Computed values

SrH₂PbO₂BrCl [Cm, monoclinic]
functional: rMS-RPBEl
mean atomic volume: 21 Å3/atom

Sn₂Si₃Ge₃ [Pm, monoclinic]
functional: GFN1-xTB (tight binding)
mean atomic volume: 25 Å3/atom

BiLi₂Rb [R-3m, rhombohedral]
functional: WC
mean atomic volume: 31 Å3/atom

W₆B₃C [Amm2, orthorhombic]
functional: MACE-MPA-0 (machine-learned potential)
mean atomic volume: 11 Å3/atom

GaAl3N4 [P-43m], +1.5% biaxial strain in the (111) plane
functional: r²SCAN-L
mean atomic volume: 11 Å3/atom

Hf3ZrO8 [C2/m]
functional: r²SCAN
mean atomic volume: 13 Å3/atom

Hf3Fe2Ni [P4/mmm], +3% uniaxial strain along [100]
functional: MACE-MPA-0 (machine-learned potential)
mean atomic volume: 16 Å3/atom

cubic ZrMgF₆
functional: mBEEF
mean atomic volume: 16 Å3/atom

Be2Zn3Se4Te [R3m]
functional: SevenNet-0 (machine-learned potential)
mean atomic volume: 22 Å3/atom

Mn3Fe5 [R32]
functional: r²SCAN
mean atomic volume: 13 Å3/atom

GaAl₃In₂P₆ [P1, triclinic]
functional: r²SCAN
mean atomic volume: 22 Å3/atom

Al₅AsSb₄ [R3m, rhombohedral], -0.8% biaxial strain in the (0001) plane
functional: PET-MAD-S 1.6 (machine-learned potential)
mean atomic volume: 28 Å3/atom

γ-In₂S₃ [P-3m1, trigonal]
functional: r²SCAN
mean atomic volume: 24 Å3/atom
observed: In2S3 (R-3c): volume 21.83 Å³/atom (diffraction)

AgPt3 [Pmmm]
functional: r²SCAN+rVV10
mean atomic volume: 15 Å3/atom
observed: AgPt3 (Pm-3m): volume 14.83 Å³/atom (diffraction)

TiSi2-type Al₂Ru, at 8 GPa
functional: PET-OMAD-S (machine-learned potential)
mean atomic volume: 13 Å3/atom

orthorhombic OsB2 [Pmmn], at 6 GPa
functional: revTPSS
mean atomic volume: 9 Å3/atom
observed: OsB2 (Pmmn) at ambient pressure: volume 9.14 Å³/atom (diffraction)

ilmenite-type TaLiO₃
functional: r²SCAN
mean atomic volume: 11 Å3/atom
observed: TaLiO3 (R3c): volume 10.57 Å³/atom (293 K, diffraction)

VTaC₂ [Pmmn, orthorhombic]
functional: LDA
mean atomic volume: 10 Å3/atom

CaRh3SiGe [P-6m2]
functional: PET-OMAD-S (machine-learned potential)
mean atomic volume: 16 Å3/atom

GaAl4P5 [I-4m2]
functional: MACE-MPA-0 (machine-learned potential)
mean atomic volume: 21 Å3/atom

Sn₂CuAu₂Ni [Immm, orthorhombic], at 16 GPa
functional: r²SCAN
mean atomic volume: 16 Å3/atom

NiMn₃ [Pm-3m, cubic]
functional: PET-OMat-S (machine-learned potential)
mean atomic volume: 11 Å3/atom

InZnRu₆V₄ [I4/mmm, tetragonal]
functional: HSE
mean atomic volume: 14 Å3/atom

Zr₂N₂Se [P6₃/mmc, hexagonal]
functional: HSE
mean atomic volume: 15 Å3/atom

Sr3Ca3Pt3Ag2Au [C2]
functional: SevenNet-0 (machine-learned potential)
mean atomic volume: 27 Å3/atom

Sn₂CaS₃ [I4/mmm, tetragonal]
functional: HSE
mean atomic volume: 24 Å3/atom

Ni₂B [I4/mcm, tetragonal], -1.2% uniaxial strain along [001]
functional: GGA-PBEsol
mean atomic volume: 8 Å3/atom
observed: unstrained Ni2B (I4/mcm): volume 8.82 Å³/atom (diffraction)

V₂ZnO₆ [Amm2, orthorhombic], +1% biaxial strain in the (001) plane
functional: MACE-MPA-0 (machine-learned potential)
mean atomic volume: 16 Å3/atom
observed: unstrained V2ZnO6 (C2): volume 11.07 Å³/atom (diffraction)

CuSiTe₃ [R-3, rhombohedral]
functional: rVV10
mean atomic volume: 27 Å3/atom

AuMgCuZn [F-43m]
functional: MS2
mean atomic volume: 15 Å3/atom

SnGe [P-3m1, trigonal], at 4 GPa
functional: r²SCAN
mean atomic volume: 27 Å3/atom

CrTiZr₂Hf₂N₆ [C2, monoclinic]
functional: PET-OMat-S (machine-learned potential)
remark: not the ground state
mean atomic volume: 11 Å3/atom